Q: What does PBEsol give for Ti2PBi (space group P63/mmc)?
A: The volume per atom is 18.3 Å^3/atom.

Task: estimate the PBEsol result for AsCaMgPSr (space group #36).
Answer: volume per atom 25.3 Å^3/atom

Task: estimate the HSE06 result for zinc-blende magnesium selenide (+1.5% biaxial strain in the (001) plane).
Answer: volume per atom 26.5 Å^3/atom

Task: estimate the PET-OMAD-S (machine-learned potential) result for Ag2Cu4Pt (space group #44) (+2.4% uniaxial strain along [100]).
Answer: volume per atom 13.5 Å^3/atom

Q: What does PBEsol give for Au4Ga3Bi3 (space group P3m1) (-1% biaxial strain in the (0001) plane)?
A: The volume per atom is 22.8 Å^3/atom.

Q: What does SCAN give for AlFe2V (space group #225)?
A: The volume per atom is 11.2 Å^3/atom.

Task: estimate the r2SCAN result for Bi2Cd4O (space group #139).
Answer: volume per atom 24.0 Å^3/atom

Task: estimate the PBEsol result for Fe2GeNi9 (space group #123).
Answer: volume per atom 10.7 Å^3/atom

Q: What does SOGGA give for Al7Cu2Pt5 (space group #65) (-1.6% biaxial strain in the (001) plane)?
A: The volume per atom is 13.7 Å^3/atom.

Q: What does PBEsol give for NOZr4 (space group #109) (-1% uniaxial strain along [001])?
A: The volume per atom is 15.6 Å^3/atom.

Q: What does PBEsol give for Ge3Sc4Si (space group #8) (Imm2 order)?
A: The volume per atom is 18.4 Å^3/atom.

Task: estimate the r2SCAN result for manganese tetraboride (space group #58) (+1.5% uniaxial strain along [100]).
Answer: volume per atom 7.3 Å^3/atom
When unstrained MnB4 (C2/m) is measured, the volume is 7.33 Å³/atom (diffraction).

Q: What does r²SCAN-L give for Ti4InPbN2 (space group P-6m2) (-2.4% biaxial strain in the (0001) plane)?
A: The volume per atom is 14.6 Å^3/atom.

Q: What does PBEsol give for Fe3IO8Pb4 (space group #123) (at 3 GPa)?
A: The volume per atom is 14.4 Å^3/atom.

Task: estimate the PBEsol result for Ca4PdS6 (space group #167).
Answer: volume per atom 20.8 Å^3/atom

Task: estimate the r2SCAN result for FeO6RuSb2 (space group #8).
Answer: volume per atom 13.4 Å^3/atom